compound  space group  case  measured  functional  remark  result
Hf3AuN  Cmcm, #63  -  -  DFT-r2SCAN  -  volume 16.8 Å³ per atom
Ag16In8B8OS31  P1, #1  -  -  DFT-HSE06  -  net moment 0.00 μB per atom
Sc5Cu2Sb  I4/mcm  -  -  DFT-r2SCAN  -  mean energy of a set of vacancies 1.61 eV
Sc2Ti2O7  C2/m, #12  -  -  r2SCAN+D4  -  net moment 0.00 μB per atom
Cu5Al5Pb2  Cmmm, #65  -  -  DFT-r2SCAN  -  density 7.08 g/cm³; energy above competing phases 274 meV/atom; cohesive energy 3.51 eV/atom; states at Fermi level 0.35 per eV per atom
BaSr3Zr4O12  I4mm, #107  (100) surface plane  -  band alignment in G0W0 (on r2SCAN's bands)  from the mean of two faces 1.4 eV apart; the crystal distorts in a learned potential  ionisation energy by G0W0 at the most stable face 6.04 eV; electron affinity by G0W0 0.68 eV
Hf3C2Sb  P63/mmc, #194  -  -  DFT-r2SCAN  -  shear modulus 93 GPa; Young's modulus 237 GPa
Ba4Mn3TiO12  R-3m  -  -  DFT-r2SCAN  -  largest atomic moment 2.45 μB; magnetisation 0.00 T; lead of parallel spins over the best other order -52 meV per magnetic atom
LaTh4N5  I4/m, #87  (001) surface plane  -  r2SCAN+rVV10  -  surface energy 1.25 J/m²
orthorhombic CaZrO3  Pnma, #62  -  linear thermal expansion coefficient = 10.5 10⁻⁶/K (mean over a temperature range)  DFT-r2SCAN  -  mean linear thermal expansion at 300 K in the full quasi-harmonic approximation by r2SCAN 8.9 10⁻⁶/K; share of the positive part of the expansion at 300 K that modes with a negative Grüneisen parameter cancel, by r2SCAN 0.00 %
Sc5Ir4Si10  P4/mbm, #127  (110) surface plane, alternative termination  -  DFT-r2SCAN  -  surface energy 1.56 J/m²
ScZr5N4  C2/m, #12  -  -  DFT-r2SCAN  -  shear modulus 103 GPa; Young's modulus 259 GPa
Mo2O5  P4/n  -  -  r2SCAN+U  -  energy of formation -1.84 eV per atom
PtGe  P63/mmc, #194  -  PtGe (Pnma): volume = 16.08 Å³/atom (diffraction)  DFT-r2SCAN  -  volume 17.1 Å³ per atom
Y4BeS2  Cmcm, #63  -  -  DFT-r2SCAN  -  shear modulus 42 GPa; Young's modulus 105 GPa
Sc5Ag3  P4/mmm, #123  -  -  DFT-r2SCAN  -  bulk modulus 76 GPa
SrSeO3  P21/m, #11  -  -  DFT-r2SCAN  -  mean electron mass 1.82 electron masses
Ca2CrO4  Pnma  -  -  r2SCAN+U  -  theoretical least direct gap 1.83 eV
Ba4TiP4  P-43n, #218  -  volume = 31.70 Å³/atom (diffraction)  DFT-HSE06  -  volume 31.9 Å³ per atom
InMo3Se3  P63/m, #176  (10-10) surface plane, slab: large  -  learned potential, on a structure that it relaxed and DFT didn't  -  adsorption energy of C by a learned potential, on a structure that it relaxed and DFT didn't 3.79 eV; adsorption energy of O by a learned potential, on a structure that it relaxed and DFT didn't 2.01 eV; adsorption energy of C less that of O by a learned potential, on a structure that it relaxed and DFT didn't 1.781 eV
Pd7Te3  C2/m, #12  (310) surface plane  -  DFT-r2SCAN  perhaps lowered by a distortion  surface energy 0.49 J/m²
monoclinic Ba2BiTaO6  -  -  Ba2BiTaO6 (R-3): band gap = 3.2 eV (film, 40 nm, optical absorption)  r2SCAN+rVV10  -  theoretical band gap 2.79 eV
CaScO2Cl  C2/m  -  -  DFT-r2SCAN  -  volume 17.3 Å³ per atom
Nb3Cr3C  Fd-3m  (110) surface, no spin  -  DFT-r2SCAN  -  surface energy 3.08 J/m²
Mo2SeS3  P3m1, #156  -  Mo2SeS3 (alloy, P63/mmc): optical gap = 1.79 eV (1 layer, photoluminescence)  DFT-HSE06  -  theoretical band gap 1.17 eV
Ag2CdSiS4  Pmn21  -  -  DFT-r2SCAN  -  electronic permittivity by r2SCAN 5.71
AgZn3GaSe5  P1, #1  -  -  DFT-r2SCAN  -  electronic permittivity by r2SCAN 6.78
LaMgGa  P-62m, #189  (11-21) surface plane  -  DFT-r2SCAN  -  surface energy 0.98 J/m²
CsLuZnSe3  Cmcm, #63  -  -  DFT-HSE06  -  theoretical band gap 3.08 eV
La2ZnTiO6  P21/c  -  -  r2SCAN+rVV10  -  shear modulus 75 GPa; Young's modulus 196 GPa
BeGa2Te4  I-4, #82  -  -  r2SCAN+rVV10  -  net moment 0.00 μB per atom
Sc4BS3  Cmmm, #65  (201) surface plane  -  r2SCAN+rVV10  -  surface energy 1.01 J/m²